First-principles data

formula; symmetry; expt.; functional; remark; highest zone-center phonon [cm-1]
LaCu3P2; #12; -; DFT (PBEsol); without LO-TO splitting; 340
CdHg4Te5; Imm2; Hg0.8Cd0.2Te (alloy, F-43m): highest zone-centre phonon 152 cm⁻¹ (film, 300 K, far-infrared reflectivity); SevenNet-l3i5+D3(BJ) (machine-learned potential); without LO-TO splitting; 146
Ca3ZrPd4; #123; -; DFT (PBEsol); without LO-TO splitting; 218
Nb4W2Mo3; #164; -; DFT (PBEsol); without LO-TO splitting; 248
Y2RhSn; #11; -; DFT (PBEsol); without LO-TO splitting; 184
Fe4ZnGa; #12; -; DFT (PBEsol); without LO-TO splitting; 300
Ti2TaRu3; #65; -; DFT (PBEsol); without LO-TO splitting; 273
K3Cl2I; #164; -; DFT (PBEsol); without LO-TO splitting; 169
CrCo3; #139; -; DFT (r2SCAN); "doubtful; without LO-TO splitting"; 305
CdHgZnSe3; Cm; -; DFT (PBEsol); without LO-TO splitting; 212
HfTa4Ir5; P4/mmm; -; PET-OMat-S (machine-learned potential); without LO-TO splitting; 169
MgHgZnTe3; #8; -; SevenNet-0 (machine-learned potential); without LO-TO splitting; 242